DFT results

* YSc4N5 (#12): DFT (r2SCAN) atomic volume 12 A^3/atom
* MgTiO2 (R3m): hybrid DFT (HSE06) atomic volume 9 A^3/atom
* YNbO3 (#139): DFT (r2SCAN) atomic volume 12 A^3/atom
* Sr3Nb2CS4 (#10): DFT (r2SCAN) atomic volume 23 A^3/atom
* AuSbF2 (#63): r²SCAN+rVV10 atomic volume 20 A^3/atom
* CsCuPoTe3 (P212121): r²SCAN+rVV10 atomic volume 35 A^3/atom
* CuHfSnO5 (#4): r²SCAN+rVV10 atomic volume 12 A^3/atom
* NiC (nickel monocarbide) (#63): r²SCAN+rVV10 atomic volume 8 A^3/atom
* Ni3RuSb3 (P21/m): r²SCAN+rVV10 atomic volume 17 A^3/atom
* ZrMn2FeRh4Ga2 (C2/m): DFT (r2SCAN) atomic volume 14 A^3/atom
* FeBeB2 (Amm2): DFT (PBEsol) atomic volume 7 A^3/atom
* FeCN3H6S2 (#15): HSE06+D3 atomic volume 12 A^3/atom
* NiAlSb (#11): r²SCAN+rVV10 atomic volume 18 A^3/atom
* Fe4Rh (#87): DFT (r2SCAN) atomic volume 12 A^3/atom
* YScTe3 (#63): r²SCAN+rVV10 atomic volume 29 A^3/atom
* MnS (P-3m1): r²SCAN+rVV10 atomic volume 20 A^3/atom; vs lab value: MnS (F-43m): volume = 21.95 Å³/atom (diffraction)
* CaMnSiO4F (#2): DFT (r2SCAN) atomic volume 12 A^3/atom
* La3NbS5 (#148): r²SCAN+rVV10 atomic volume 26 A^3/atom
* Y2GeAs3 (#164): DFT (r2SCAN) atomic volume 23 A^3/atom
* CaCr2O4 (calcium chromite) (#51): hybrid DFT (HSE06) atomic volume 12 A^3/atom; vs lab value: CaCr2O4 (Pmmn): volume = 11.79 Å³/atom (diffraction)
* BaYZrPdAu (#63): DFT (r2SCAN) atomic volume 29 A^3/atom
* Zn2GeN2 (#8): DFT (r2SCAN) atomic volume 12 A^3/atom
* VCuSi (P63/mmc): DFT (r2SCAN) atomic volume 13 A^3/atom
* SrAg3GaSe4 (#15): DFT (r2SCAN) atomic volume 24 A^3/atom
* Cd3AsI3 (#160): DFT (r2SCAN) atomic volume 37 A^3/atom
* Y9Sb7O24 (R3m): r²SCANh atomic volume 15 A^3/atom
* Cr2Se2S (#15): r²SCAN+rVV10 atomic volume 19 A^3/atom
* Pa2AlC2 (#62): DFT (r2SCAN) atomic volume 16 A^3/atom
* Mg2Ga2O5 (#12), NSP calculation: DFT (r2SCAN) atomic volume 10 A^3/atom
* ScVMoO7 (#14): r²SCAN+rVV10 atomic volume 15 A^3/atom
* Cu2ZnGe2 (Cmmm): DFT (r2SCAN) atomic volume 16 A^3/atom
* Sr4Ni2O7 (#64): r²SCAN+U atomic volume 14 A^3/atom